r²SCAN predicts that a sheet of InBr has a calculated E<sub>gap</sub> of 2.93 eV.

GGA-PBEsol predicts that Cd<sub>3</sub>Mg<sub>3</sub>S<sub>5</sub>Te [P3m1] (sheared by +2.25% between the [0001] and [1-100] axes) has an elastic strain energy of 0.551 meV/atom and a shear stress τ of 0.306 GPa.

SevenNet-0 (machine-learned potential) predicts that Pd<sub>8</sub>GeSi<sub>7</sub> [Cm] (remark: doubtful: it relaxed to a cell whose proportions differ from the given one's by over 8%) has an isotropic shear modulus μ (Hill approximation) of 27.37 GPa and a Hill-averaged Young's modulus of 76.68 GPa.

GGA-PBEsol predicts that Hf2TiNbN4 [Pmmm] (-1% biaxial strain in the (100) plane) has a mean density of states in a window of roughly ±0.2 eV centred on E<sub>F</sub> of 0.376 states/eV per atom, an elastic strain energy of 3.848 meV/atom and a half-trace of the in-plane stress tensor (compression negative) of -5.697 GPa.

GGA-PBEsol predicts that Ga<sub>3</sub>NAs<sub>2</sub> [P3m1] has a crystallographic density D<sub>x</sub> of 5.503 g/cm³, a mean distance to the closest neighbouring atom of 2.202 Å, a lattice parameter a of 3.745 Å, a unit cell dimension c of 9.265 Å and an average of the 4 shortest interatomic distances from the As site of 2.389 Å.

PET-OMat-S (machine-learned potential) predicts that Fe<sub>2</sub>GeS<sub>4</sub> (iron thiogermanate) [Fd-3m] (-0.8% (001) biaxial strain) has a V/N of 16.4 A^3/atom.

In the lab, unstrained Al0.25Ga0.25In0.5P (alloy, F-43m) shows a band gap of 2.25 eV (disordered alloy, at direct-indirect crossover composition). HSE gives In2GaAlP4 [P3m1] (on the lattice of In2GaAlAs4) a calculated E<sub>gap</sub> of 0.96 eV.

PW91 gives the Co-Ag-Zn compound CoAgZn<sub>2</sub> [P4/mmm] (+1% (001) biaxial strain) (remark: without LO-TO splitting) a highest Γ-point phonon frequency of 225 cm^-1.

As measured, Cu3TaSe4 (P-43m) has a band gap of 2.43 eV (powder, optical absorption). WC gives sulvanite-type copper tantalum selenide a calculated E<sub>gap</sub> of 1.57 eV.

GGA-PBE gives Zr<sub>2</sub>CN [C2/c] a mean density of states in a window of roughly ±0.4 eV centred on E<sub>F</sub> of 0.241 states/eV per atom.

Measurements on Fe (body-centered cubic, Im-3m) find a bulk modulus of 164.4 GPa (300 K, energy-dispersive X-ray diffraction). GGA-PBEsol predicts that Fe (elemental iron) [Fm-3m] (remark: doubtful) has a compression modulus of 321 GPa.

PW91 gives a sheet of ScInNb2S4Se4 a mean density of states in a window of roughly ±0.2 eV centred on E<sub>F</sub> of 0.186 states/eV per atom.

GGA-PBEsol gives InAgSe (indium silver selenide) [Pmmm] (under 15 GPa) a mean density of states in a window of roughly ±0.4 eV centred on E<sub>F</sub> of 0.382 states/eV per atom.

GGA-PBE predicts that Ba2LaTaO6 [R-3] (-2.25% uniaxial strain along [0001], other dimensions held) (remark: doubtful) has a directional harmonic mean hole mass ⟨1/m<sub>h</sub>*⟩⁻¹ of 1.886 mₑ.

GGA-PBE predicts that HfZrSi2O8 [I-4m2] (remark: doubtful) has an electron band mass of 2.09 mₑ.

r²SCAN gives BaSrCoF6 [Aea2] a magnetization M of 0.33 μB per atom.